Computed values

## K2PdTe2 (No. 71)
r²SCAN+rVV10 results
formation energy: -0.93 eV/atom

## CsRb3Hg3 (No. 176)
r²SCAN results
formation energy: -0.20 eV/atom

## RbBaBi (No. 194)
r²SCAN+rVV10 results
formation energy: -0.93 eV/atom

## CsLaMo2O8 (P4/nnc)
r²SCAN results
formation energy: -2.64 eV/atom

## InCl3 (No. 12)
rev-vdW-DF2 results
formation energy: -1.26 eV/atom
experiment: formation enthalpy = -128.4 kcal/mol (298 K)

## W3O6(BO3)2 (No. 1)
r²SCAN results
formation energy: -2.34 eV/atom

## HgSi2O4 (No. 216)
r²SCAN results
formation energy: -2.42 eV/atom

## CaPdAs (No. 109)
GGA-PBEsol results
formation energy: -0.97 eV/atom

## Li5InB3 (No. 12)
r²SCAN results
formation energy: -0.24 eV/atom

## D022 VPt3
r²SCAN results
formation energy: -0.52 eV/atom
experiment: formation enthalpy = -110 kJ/mol (direct synthesis calorimetry at 1473 K)

## TiV2Re (Fm-3m)
r²SCAN results
formation energy: -0.25 eV/atom

## KNa2Bi3F12 (No. 143)
r²SCAN results
formation energy: -2.77 eV/atom